Calculated properties

YTaN2O [No. 26], at 20 GPa by HSE06 => theoretical band gap 1.8 eV [observed: YTaN2O (alloy, Pnma) at ambient pressure: band gap 2.1 eV (diffuse reflectance)]
C4H16Cl6N2Pt [No. 71], -0.8% uniaxial strain along [100] by GW (G0W0 from r2SCAN) => theoretical smallest direct gap 5.044 eV
Sn5Pb3Si2 [Imm2] by r2SCAN => theoretical band gap 0.0 eV
Mg2Al2Se5 [P-3m1], +1.5% shear strain between [1-100] and [0001] by HSE06+D3 => theoretical smallest direct gap 2.202 eV, hole mass (harmonic mean over directions) 0.663 m_e, energy relative to the unstrained cell 0.117 meV/atom, shear stress 0.116 GPa
FeCo2Ni2 intermetallic [No. 160] by LDA => magnetic moment 1.3 μB/atom
lithium uranium telluride (Li2UTe3) [No. 12] by PBEsol+U => magnetic moment 0.3 μB/atom
Ir3AgCu4 intermetallic [No. 8], +0.5% biaxial strain in the (001) plane by PBEsol => density of states within about 0.2 eV of the Fermi level 1.053 states/eV per atom, energy relative to the unstrained cell 0.638 meV/atom, mean in-plane stress, positive in tension 1.476 GPa
Y5FeAg4 intermetallic [No. 123] by HSE06 (remark: doubtful) => volume 24 Å³/atom
SrRuFeO6 [P-31c] by HLE16 => electron effective mass 2.57 m_e
BaHgPb intermetallic [No. 194] by PBEsol => volume 34 Å³/atom
WCo4 intermetallic [No. 87] by HSE06 => theoretical band gap 0.0 eV
gadolinium copper fluoride (GdCuF6) [No. 166] by r2SCAN0 => magnetic moment 1.1 μB/atom